Calculated properties

Calculations on Nb3IrNi3Si5 in R3m with PBEsol yield a crystallographic density Dx of 7.278 g cm⁻³, a ⟨dNN⟩ of 2.361 Å, an a-axis lattice constant of 3.891 Å, a c lattice constant of 41.11 Å and a Nb-site bond length averaged over the 10 nearest neighbours of 2.717 Å.
With r2SCAN+D3(BJ), we obtain for C₄H₁₀N₄O₂ in #14 (+5.4% shear strain between [010] and [001]) a conduction-band effective mass of 2.56 m_0.
With PBEsol, we obtain for MgCdZn2S4 in R3m (-0.75% biaxial strain in the (0001) plane) a cell volume per atom of 21.2 A^3/atom.
With BEEF-vdW, we obtain for Cd1 O6 Sn4 Zn1 in #6 (at 5 GPa) a calculated lowest direct bandgap of 1.293 eV.
Calculations on hexagonal LiO in #194 with HSE06 yield a calculated lowest direct bandgap of 4.624 eV. In experiments on it, the optical gap is 3.0 eV (powder, 295 K, UV/Vis diffuse reflectance).
With r2SCAN+D3(BJ), we obtain for SbAs in Imm2 (remark: doubtful) a near-Fermi-level density of states (DOS, window half-width ≈ 0.4 eV) of 0.108 states/eV per atom.
With MACE-MPA-0 (machine-learned potential), we obtain for Pd2Pt7AuAg in Cm (-0.5% biaxial strain in the (010) plane) a cell volume per atom of 15.8 A^3/atom.
Calculations on Ba1 Lu1 O8 P2 in #164 (at 2 GPa) with r2SCAN+SOC yield a cell volume per atom of 15.2 A^3/atom.
With PBEsol, we obtain for Co2 Cr1 N1 Pt1 in #123 a cell volume per atom of 10.7 A^3/atom.
Calculations on Cu1 Ni3 Pt4 in #123 with r²SCAN (remark: doubtful) yield a VRH shear modulus G of 91.38 GPa, a VRH-averaged elastic modulus E of 241.8 GPa, a single-crystal elastic constant C11 of 365.5 GPa, a single-crystal elastic constant C12 of 146.2 GPa, a single-crystal elastic constant C13 of 188.6 GPa and a single-crystal elastic constant C33 of 276.6 GPa.
With BLYP, we obtain for B4 U1 W1 in #65 (+3% biaxial strain in the (001) plane, other dimensions held) (remark: doubtful) a maximum local spin moment of 1.107 Bohr magnetons.
With r²SCAN, we obtain for As3 Cd2 Hg2 K1 in #166 a near-Fermi-level density of states (DOS, window half-width ≈ 0.2 eV) of 0.041 states/eV per atom.
Calculations on Bi2 O1 Se1 Sr5 in #123 with PBEsol yield a bulk modulus of 42 GPa.
Calculations on Al4 Co1 Ni1 Ru2 in #99 with PBEsol yield a cell volume per atom of 12.4 A^3/atom.
With rSCAN, we obtain for Al2 C2 Cr1 Zr3 in #156 a magnetization M of 0.24 μ_B/atom.
With vdW-DF-C09, we obtain for As1 Se1 in #216 (at 4.5 GPa) a cell volume per atom of 28.0 A^3/atom. Experiment gives As1 Se1 (P21/c) at ambient pressure a volume of 26.63 Å³/atom (diffraction).
Calculations on Co4 P1 Si3 Y2 in #99 (+2% uniaxial strain along [110], other dimensions held) with r²SCAN yield a calculated electronic band gap of 0.00 eV.
Calculations on Mn4PtPd2Ni3 in P4mm with MACE-MPA-0 (machine-learned potential) yield a bulk modulus of 164 GPa.
Calculations on Al2 Ba2 O9 Sn1 Sr1 in #164 with N12 yield a formation energy per atom of -2.40 eV/atom.
Calculations on N2 Sc3 Sn2 Ti1 in #156 (+1.6% biaxial strain in the (0001) plane) with r²SCAN yield a cell volume per atom of 16.6 A^3/atom.
Calculations on Cs1 Na2 Sb1 in #225 with PBEsol+D3 yield a calculated electronic band gap of 0.70 eV.
Calculations on Sn3Ge3Cl16 in P1 (+3% uniaxial strain along [100]) with HSE06 yield a calculated lowest direct bandgap of 2.417 eV and a directionally averaged hole effective mass (harmonic mean) of 1.078 m_0.
Calculations on Ca1 Se4 W1 in #13 with HSE06 yield a formation energy per atom of -0.75 eV/atom.
With HSE06, we obtain for Hg1 Te3 Zn2 in #1 a cell volume per atom of 27.9 A^3/atom.
Calculations on Al2 Mg1 O6 Sn1 in #164 with r2SCANh yield a calculated electronic band gap of 1.55 eV.
With HSE12, we obtain for Pb2CdO3 in I4/mmm a calculated lowest direct bandgap of 2.270 eV and a directionally averaged hole effective mass (harmonic mean) of 0.550 m_0.
Calculations on Co1 Mn1 in #62 with rev-vdW-DF2 yield a near-Fermi-level density of states (DOS, window half-width ≈ 0.2 eV) of 1.117 states/eV per atom.
Calculations on C₆HBr₂N₃O₆ in #5 (at 1.5 GPa) with DD-RSH-CAM yield a calculated electronic band gap of 4.86 eV.
With TM, we obtain for Ti4MoRh3 in P4/mmm a near-Fermi-level density of states (DOS, window half-width ≈ 0.2 eV) of 0.879 states/eV per atom.
With MGGAC, we obtain for Fe5 Hf4 Nb1 in #123 (spins ferromagnetic) a near-Fermi-level density of states (DOS, window half-width ≈ 0.4 eV) of 0.405 states/eV per atom, a DOS spin polarization near EF of 47.31 % and a maximum local spin moment of 1.089 Bohr magnetons.
With MS1, we obtain for Cl2 Mn1 O2 Sn2 in #12 (spins up-up-down) a maximum local spin moment of 4.507 Bohr magnetons and a ΔE vs. the calculation with initially parallel spins of -9.577 meV per Mn atom.
Calculations on Bi8 Ni1 Rh2 Zn1 in #139 with HSE06 yield a near-Fermi-level density of states (DOS, window half-width ≈ 0.4 eV) of 0.293 states/eV per atom.